First-principles data

1. Ru2GeSi [P21], (100) surface, 9.6 Å film: MACE-MPA-0 (machine-learned potential) surface energy 1.75 J/m²
2. (10-10)-oriented 1T-nickel ditelluride surface, film thickness 16.6 Å: DFT-PBEsol density of states within about 0.2 eV of the Fermi energy 0.541 states/eV per atom
3. Al2NP [No. 160], point defect Ge_P, 7.69% Ge doping: DFT-r2SCAN (remark: doubtful) net spin magnetic moment per cell 0.969 μ_B
4. (100)-oriented La2BiO2 surface [No. 139], film thickness 6.1 Å: DFT-r2SCAN (remark: doubtful: it includes the strain energy of another functional's geometry) surface energy 0.84 J/m²
5. (110)-oriented zinc-blende SiGe surface [No. 216], slab thickness 15.7 Å, H-passivated: HSE06@PBE computed band-gap energy 1.49 eV [experimental value: Si0.5Ge0.5 (alloy, amorphous): optical gap = 1.45 eV (film, hydrogenated a-Si,Ge:H, about 50 at.% Ge, glow discharge, Tauc plot)]
6. Mg2CdHg2S2Te3 [Cm], (010) surface, 4.4 Å film: PET-OMat-S (machine-learned potential) surface energy 0.18 J/m²
7. Ge2SSe [P21/m], sheet, 3 layers: DFT-r2SCAN (remark: doubtful) average electron effective mass 1.89 m_0
8. MgCuP [No. 62], point defect Ni_Cu, sublattice concentration 1/8: revPBE computed HOMO-LUMO gap 0.000 eV
9. Mg3ZnO4 [P3m1], (11-20) surface, 4.8 Å film: PBE0@PBE computed smallest valence-to-conduction band gap at the same k-point 4.820 eV
10. MoSiC2 [No. 186], point defect Sb_Si, sublattice concentration 1/8: DFT-PBE ΔE_sub 2.89 eV
11. TaNbCo6 [No. 123]: PW91 density of states within about 0.4 eV of the Fermi energy 1.013 states/eV per atom
12. LuLaB8 [No. 26]: MACE-MPA-0 (machine-learned potential) V/N 10.5 Å³ per atom
13. TiVO3 [No. 161]: WC (remark: not the ground state) largest atomic spin magnetic moment 1.804 μ_B
14. BaSeS [No. 9]: DFT-PBEsol average electron effective mass 0.26 m_0
15. omega-phase titanium: spline MEAM (force field) V/N 17.2 Å³ per atom [experimental value: Ti (P63/mmc): volume = 17.66 Å³/atom (diffraction)]
16. (010)-oriented InSc2N3 surface [No. 71], film thickness 4.5 Å: DFT-PBEsol E_vac − E_VBM 4.17 eV